{"compound": "silver", "system": "film with its surfaces parallel to the (0001) planes, ~12 Å thick, outermost Ag replaced by In", "method": "PBE", "average nearest-neighbor distance [Å]": 2.917, "vertical height h between the lowest and highest atoms [Å]": 10.11, "minimum distance d_min from a substitution site to any atom in the rest of the slab [Å]": 3.122}
{"compound": "ordered Hf0.5Zr0.5SnS4", "space_group": "C2/m", "method": "r2SCAN", "directional harmonic mean hole mass ⟨1/mh*⟩⁻¹ [m₀]": 0.736, "formation energy referenced to the Imma phases of ZrSnS4 and HfSnS4 [meV atom⁻¹]": 0.166}
{"compound": "Zr2CoFeIn", "space_group": "Cmmm", "method": "PBE", "ΔHf [eV atom⁻¹]": -0.26}
{"compound": "ordered In0.5Ga0.5Se", "space_group": "P63mc", "system": "two-dimensional structure, 2-layer stack", "method": "r²SCAN+D3(BJ)", "remark": "doubtful", "VBM depth below vacuum [eV]": 6.08}
{"compound": "CuSn3O4", "space_group": "Pmm2", "system": "neutral vacant tin site (site 2 of 2), 32-atom supercell, referenced to the pure elements", "method": "PBE+D3(BJ)", "formation energy E_f [eV]": 2.58}
{"compound": "ordered Sc2Hf0.5Zr0.5O5", "space_group": "Amm2", "method": "r2SCAN", "remark": "doubtful", "electron effective mass m* [m₀]": 2.30}
{"compound": "Au3Ag3Sn2", "space_group": "Amm2", "system": "neutral vacant gold site (site 1 of 2), 32-site supercell", "method": "PBE", "mean radial displacement of the defect's first coordination shell (positive outward) [Å]": -0.057, "maximum atomic displacement in the host lattice [Å]": 0.084}
{"compound": "β-Sn3N4", "space_group": "P63/m", "system": "C substituting for N (site 1 of 2), 12.5% C", "method": "LAK", "remark": "doubtful", "total magnetization of the cell [μ_B]": 0.429, "largest atomic spin magnetic moment [μ_B]": 0.242}
{"compound": "tungsten disulfide", "space_group": "P63/mmc", "system": "two-dimensional structure, 3-layer stack", "method": "LDA", "electron effective mass m* [m₀]": 0.55}
{"compound": "MoCr3B4", "space_group": "Amm2", "system": "neutral vacant chromium site (site 1 of 2), 24-site supercell", "method": "PBEsol", "DOS near EF (about ±0.4 eV) [states/eV per atom]": 0.573}
{"compound": "Rb2ZrF6", "space_group": "P-3m1", "measured": "volume = 17.60 Å³/atom (diffraction)", "method": "r2SCAN", "atomic volume [A^3/atom]": 17.2}
{"compound": "ordered AlTe0.5Se0.5", "space_group": "R3m", "system": "two-dimensional structure, 3-layer stack", "method": "PBE+D3(BJ)", "calculated energy gap [eV]": 1.12}
{"compound": "ordered Cd0.5Zn0.5O", "space_group": "P3m1", "system": "(11-20) face, 6.7-Å-thick slab", "method": "r2SCAN", "EA [eV]": 4.64}
{"compound": "ordered In0.5Al0.5N", "space_group": "I-42d", "method": "r2SCAN", "unit cell dimension a [Å]": 4.707, "c-axis length [Å]": 9.183}
{"compound": "ordered In0.5Al0.5As0.5Sb0.5", "space_group": "R3m", "system": "magnesium-on-indium substitution, 1 out of 7", "method": "PBE", "unit cell dimension a [Å]": 4.376, "average of the 4 shortest interatomic distances from the doping site [Å]": 2.680, "relative change in volume per atom [%]": -0.938}
{"compound": "Si3Ge2Sn", "space_group": "P3m1", "system": "(11-20) face, 6.0 Å film with H-terminated surfaces", "method": "PBEsol", "EA [eV]": 3.31}